Computed values

Formula  Space group  System  Method  Remark  Result  measured
Sr4BrCl3I4  P1  -  rVV10  doubtful: the cell and its end members may not have kept one structure  formation energy referenced to the C2/m phases of SrBrI and SrClI 25.19 meV atom⁻¹  -
Bi1 Hg1 O1 Te1  C2  -  DFT-PBEsol  without LO-TO splitting  maximum zone-center phonon frequency (no LO-TO splitting) 387 cm-1  -
Bi2 Br1 O4 Tm1  P4/mmm  +0.75% biaxial strain in the (001) plane  DFT-r2SCAN  -  volume per atom 17.4 A^3/atom  unstrained Bi2 Br1 O4 Tm1 (P4/mmm): volume = 16.95 Å³/atom (diffraction)
TaNb3V2C3  P3m1  -  DFT-PBEsol  -  volume per atom 12.8 A^3/atom  -
Al2 S1 Se1  P3m1  -  r2SCAN+D3(BJ)-ATM  -  volume per atom 23.4 A^3/atom  -
YZrPb  P4/nmm  -  SevenNet-0 (machine-learned potential)  -  E_f -0.42 eV/atom  -
Al6 As1 P2 Sb3  P3m1  +3% biaxial strain in the (11-20) plane  PET-OMAD-S (machine-learned potential)  -  E_strained − E_unstrained 16.14 meV atom⁻¹; average in-plane stress (tensile positive) 3.346 GPa  -
Sr2CuGe (strontium copper germanide)  Amm2  -  PET-OMAD-S (machine-learned potential)  -  bulk modulus B_0 37 GPa  -
rocksalt InAs  Fm-3m  -1% biaxial strain in the (001) plane  PET-OMat-S (machine-learned potential)  without LO-TO splitting  maximum zone-center phonon frequency (no LO-TO splitting) 109 cm-1  unstrained InAs (zincblende, F-43m): highest zone-centre phonon = 217.4 cm⁻¹ (300 K, polarized micro-Raman)
MgZn2S3 (magnesium zinc sulfide)  P3m1  +0.5% biaxial strain in the (0001) plane  DD-r2SCANH  -  theoretical minimum direct band gap 4.145 eV  -
W4S5Se3  P3m1  at 0.5 GPa  rVV10  without LO-TO splitting  maximum zone-center phonon frequency (no LO-TO splitting) 411 cm-1  -
NbAuLi  Cmme  -  SevenNet-0 (machine-learned potential)  doubtful: it relaxed to a cell whose proportions differ from the given one's by over 8%  volume per atom 17.8 A^3/atom  -
Pt-Ag compound PtAg  R-3m  on the lattice of PtPd  DFT-HSE06  -  D(E) averaged from about 0.2 eV below to about 0.2 eV above E_F 0.292 states/eV per atom; mean Fermi velocity ⟨v_F⟩ 11.07 10⁵ m/s  -
Y2H2SeS3  Pm  +1.5% uniaxial strain along [010], other dimensions held  HSE06+D3(BJ)  -  theoretical band gap 2.84 eV  -
Mn2N (manganese nitride)  P6_3/mmc  -  HISS  -  frequency of the lowest Γ-point optical mode (negative values denote imaginary frequencies) 141.3 cm-1  -
MgCdS2 (magnesium cadmium sulfide)  P-4m2  -3.6% biaxial strain in the (001) plane  PBEsol on HSE06 bands with spin–orbit coupling  -  directionally averaged electron mobility at 300 K 252.6 cm² V⁻¹ s⁻¹; mean μ_e in the strained plane at 300 K 247.8 cm² V⁻¹ s⁻¹; electron mobility perpendicular to the strained plane at 300 K 262.0 cm² V⁻¹ s⁻¹; 300 K hole mobility μ_p, avg. over crystal directions 22.70 cm² V⁻¹ s⁻¹; mean mobility of holes parallel to the strained plane at 300 K 24.12 cm² V⁻¹ s⁻¹; out-of-plane hole mobility at 300 K (normal to the strain plane) 19.87 cm² V⁻¹ s⁻¹  -
WC-type MoN  P-6m2  -  WC  -  theoretical band gap 0.00 eV  MoN (P63mc): band gap = 0 eV (a metal, no gap)
SrPdH4 (strontium palladium hydride)  Immm  +3% shear strain between [001] and [100]  evGW0@PBEsol  -  theoretical minimum direct band gap 3.249 eV  -
Ti2Ta2N3 (titanium tantalum nitride)  I4/mmm  -  HSEsol  -  volume per atom 10.9 A^3/atom  -
CsRb2MgBr5  Immm  -0.75% biaxial strain in the (100) plane  PET-MAD-S 1.6+D3(BJ) (machine-learned potential)  -  E_strained − E_unstrained 0.556 meV atom⁻¹; average in-plane stress (tensile positive) -0.326 GPa  -
CsCu4P3 (cesium copper phosphide)  R-3m  -  SCAN+rVV10  -  D(E) averaged from about 0.2 eV below to about 0.2 eV above E_F 0.439 states/eV per atom  -
Ba-Sr-Mg compound BaSrMg  Imma  -  AM05  -  D(E) averaged from about 0.2 eV below to about 0.2 eV above E_F 1.362 states/eV per atom  -
Al1 Ga3 S5 Se1  Cm  -  PET-OMat-S (machine-learned potential)  -  E_f -0.74 eV/atom  -
RuAuF6 (ruthenium gold fluoride)  R-3  -  r2SCAN+rVV10  not the ground state; doubtful: the gap is so narrow that the bands may be inverted  CBM effective mass 2.31 m0  -
AsPO2F6  P-1  -  PBE0-1/3  -  theoretical minimum direct band gap 8.948 eV  -
In4BiSb3  P-43m  +1.6% uniaxial strain along [001]  vdW-DF2  -  volume per atom 41.3 A^3/atom  -
Ta-Co-Zn compound TaCo3Zn2  P4/mmm  -  DFT-r2SCAN  doubtful  volume per atom 12.8 A^3/atom  -
Sr2MgP2  Cmc21  -  DFT-PBEsol  -  shear sound speed (polycrystalline) 2.999 km/s; Debye temperature from elastic wave velocities 333.6 K  -
Ga7 N2 P5  R3m  -  DFT-PBEsol  -  bulk modulus B_0 97 GPa  -
CrB2 (chromium boride)  R-3m  on the lattice of MoB2  DFT-PBEsol  -  D(E) averaged from about 0.2 eV below to about 0.2 eV above E_F 0.531 states/eV per atom  -
gamma-GaSe  R3m  +1.6% uniaxial strain along [11-20]  PET-MAD-S 1.6+D3(BJ) (machine-learned potential)  without LO-TO splitting  maximum zone-center phonon frequency (no LO-TO splitting) 302 cm-1  unstrained GaSe (γ, R3m): highest zone-centre phonon = 307.4 cm⁻¹ (single crystal, 298 K, A1 mode, Raman scattering)
Ni3SnN (nickel tin nitride)  Pm-3m  -3% biaxial strain in the (111) plane  DFT-HSE06  -  theoretical band gap 0.00 eV  -